We ran DFT-HSE06 on In2GaBP4 (Pmm2) (on the lattice of In2GaBAs4) and found that its theoretical lowest direct band-gap energy E_dir is 0.987 eV. We ran DFT-HSE06 on MgHgZn3Te5 (R3m) and found that its ΔEf is -0.62 eV per atom. We ran DFT-PBEsol on Sr2LaFe2RuO9 (P-3m1) (remark: doubtful: the cell and its end members may not have kept one structure) and found that its E_mix (ref. Sr2LaFe3O9 and Sr2LaRu3O9, both P-3m1) is -7.941 meV/atom. When RbMoTeO6 (P312) is calculated with r2SCAN-L (remark: doubtful: a missing or small moment may come from starting with too little spin, or none), the electronic DOS in a window of about ±0.2 eV centered on the Fermi energy is 0.210 states/eV per atom. When W4Nb3 (I4/mmm) is calculated with DFT-r2SCAN, the atomic volume is 16.7 Å3/atom. When Pt5AlSn (P4/mmm) is calculated with PET-OMat-S (machine-learned potential), the atomic volume is 17.1 Å3/atom. We ran SCAN on HfZrAl4 (F-43m) and found that its atomic volume is 17.2 Å3/atom. When Li2GeO3 (Cmc21) is measured, the optical gap is 6.0 eV. When Li2GeO3 (Cmc21) is calculated with DFT-HSE06, the theoretical VBM–CBM gap is 5.65 eV.